r2SCAN + spin-orbit coupling run on C8H5F6NO4S2 [Fdd2] finished: r2SCAN gap with the coupling = 4.61 eV
r2SCAN + spin-orbit coupling run on USc₂Mg₃N₆ [C2/m, monoclinic] finished: r2SCAN gap with the coupling = 1.40 eV
r2SCAN + spin-orbit coupling run on BeLiRbH₄ [P2₁/m, monoclinic] finished: r2SCAN gap with the coupling = 5.45 eV
r2SCAN + spin-orbit coupling run on GaBaF₅ [C2/c, monoclinic] finished: r2SCAN gap with the coupling = 6.87 eV
r2SCAN + spin-orbit coupling run on C₁₂H₁₁Cl₂N₃Zn [P-1, triclinic] finished: r2SCAN gap with the coupling = 1.48 eV
r2SCAN + spin-orbit coupling run on SnBaTe₂ [P4/mmm, tetragonal] finished: r2SCAN gap with the coupling = 0.56 eV
r2SCAN + spin-orbit coupling run on KAlSi3O8 [P-1] finished: r2SCAN gap with the coupling = 5.69 eV
r2SCAN + spin-orbit coupling run on CuTlPSe₃ [P2₁/c, monoclinic] finished: r2SCAN gap with the coupling = 1.64 eV
r2SCAN + spin-orbit coupling run on C7H5ClN2O2 [P-1] finished: r2SCAN gap with the coupling = 2.26 eV
r2SCAN + spin-orbit coupling run on K₂SHI [P2₁/m, monoclinic] finished: r2SCAN gap with the coupling = 4.12 eV
r2SCAN + spin-orbit coupling run on ThAgRbCl₆ [P-31c, trigonal] finished: r2SCAN gap with the coupling = 3.82 eV
r2SCAN + spin-orbit coupling run on Mg₂PbRb₃F₉ [P-3m1, trigonal] finished: r2SCAN gap with the coupling = 4.97 eV
r2SCAN + spin-orbit coupling run on TcAcNa₂N₄ [Pmn2₁, orthorhombic] finished: r2SCAN gap with the coupling = 2.30 eV
r2SCAN + spin-orbit coupling run on NbCu₃Se₃S [R3m, rhombohedral] finished: r2SCAN gap with the coupling = 1.55 eV
r2SCAN + spin-orbit coupling run on Ga₂BaTe₄ [Cccm, orthorhombic] finished: r2SCAN gap with the coupling = 0.61 eV
r2SCAN + spin-orbit coupling run on TiHfSi₂O₈ [I-4m2, tetragonal] finished: r2SCAN gap with the coupling = 2.96 eV
r2SCAN + spin-orbit coupling run on barium zirconate [R-3c, rhombohedral] finished: r2SCAN gap with the coupling = 3.71 eV [experimental value: BaZrO3 (perovskite, Pm-3m): band gap = 5.0 eV (powder, optical spectroscopy)]
r2SCAN + spin-orbit coupling run on C5H3Ag2N3O5 [P21/c] finished: r2SCAN gap with the coupling = 1.76 eV
r2SCAN + spin-orbit coupling run on C7H2NBr3 [P21/m] finished: r2SCAN gap with the coupling = 3.22 eV
r2SCAN + spin-orbit coupling run on C7H8Cl2O4 [C2] finished: r2SCAN gap with the coupling = 4.02 eV
r2SCAN + spin-orbit coupling run on CuCeTlSe₃ [Cmcm, orthorhombic] finished: r2SCAN gap with the coupling = 0.55 eV
r2SCAN + spin-orbit coupling run on hilgardite (Ca₂B₅O₉Cl·H₂O) [Cc, monoclinic] finished: r2SCAN gap with the coupling = 6.09 eV
r2SCAN + spin-orbit coupling run on ZrLi₂Rb₂Te₄ [C222, orthorhombic] finished: r2SCAN gap with the coupling = 1.83 eV
r2SCAN + spin-orbit coupling run on SnRb₂I₂Cl₂ [I4/mmm, tetragonal] finished: r2SCAN gap with the coupling = 1.40 eV
r2SCAN + spin-orbit coupling run on Cs2UO2Cl4 [C2/m] finished: r2SCAN gap with the coupling = 2.31 eV
r2SCAN + spin-orbit coupling run on barium hexafluorotitanate [R-3m, rhombohedral] finished: r2SCAN gap with the coupling = 5.05 eV
r2SCAN + spin-orbit coupling run on Cs2PbBrCl3 [I4mm] finished: r2SCAN gap with the coupling = 1.98 eV
r2SCAN + spin-orbit coupling run on NaRb₂AsBr₆ [P2₁/c, monoclinic] finished: r2SCAN gap with the coupling = 2.89 eV
r2SCAN + spin-orbit coupling run on WTa₃Na₃N₈ [R-3m, rhombohedral] finished: r2SCAN gap with the coupling = 1.22 eV
r2SCAN + spin-orbit coupling run on AlBaSiH [P3m1, trigonal] finished: r2SCAN gap with the coupling = 0.95 eV
r2SCAN + spin-orbit coupling run on YAgNa₂Br₆ [R3, rhombohedral] finished: r2SCAN gap with the coupling = 3.67 eV
r2SCAN + spin-orbit coupling run on AgMgP [F-43m, cubic] finished: r2SCAN gap with the coupling = 0.43 eV